Computed values

- Cs2Li3GaSe4 (Ibam): r2SCAN+rVV10 volume 26 Å³/atom
- Pd2AuIn4 (R-3m): r2SCAN volume 22 Å³/atom
- Ti3Ni2Pd2As4 (Pm): r2SCAN volume 16 Å³/atom
- C18H15F3O2S2 (P-1): r2SCAN+rVV10 volume 10 Å³/atom
- rhombohedral Th2Fe7: r2SCAN volume 16 Å³/atom; vs expt.: Th2Fe7 (P63/mmc): volume = 16.08 Å³/atom (diffraction)
- YCuAg2 (Cmcm): r2SCAN volume 19 Å³/atom
- La3Ag4Ga4 (Immm): r2SCAN volume 23 Å³/atom
- La2Au3Ga4Sn (P-4m2): r2SCAN volume 21 Å³/atom
- SrZnSb (C2/m): r2SCAN+rVV10 volume 29 Å³/atom
- Co2VIn (P4/mmm): r2SCAN volume 14 Å³/atom
- FeInNpO6 (P42nm): r2SCAN+U volume 13 Å³/atom
- B2 ErCd: r2SCAN volume 25 Å³/atom
- RbEuPO4 (Pnma): r2SCAN volume 15 Å³/atom; vs expt.: volume = 14.75 Å³/atom (diffraction)
- Ba3LaTc2O9 (P63/mmc): r2SCAN volume 16 Å³/atom
- Cr3PdB3 (Cmcm): r2SCAN volume 10 Å³/atom
- V6GeAs (Pm-3): r2SCAN volume 13 Å³/atom
- KBeGaCl4 (P21/m): r2SCAN+rVV10 volume 25 Å³/atom
- LaMg4Cu (P-62m): r2SCAN volume 23 Å³/atom
- Pt2Si3 (P63/mmc): r2SCAN volume 16 Å³/atom
- Sr2LaGe6 (P6/mmm): r2SCAN volume 25 Å³/atom
- Sr2CaGa (P4/mmm): r2SCAN volume 39 Å³/atom
- HgBeSe2 (P-4m2): r2SCAN volume 23 Å³/atom
- AgPtGaO4 (Imma): r2SCAN volume 12 Å³/atom
- RbCuHfSe3 (P21/m): r2SCAN+rVV10 volume 26 Å³/atom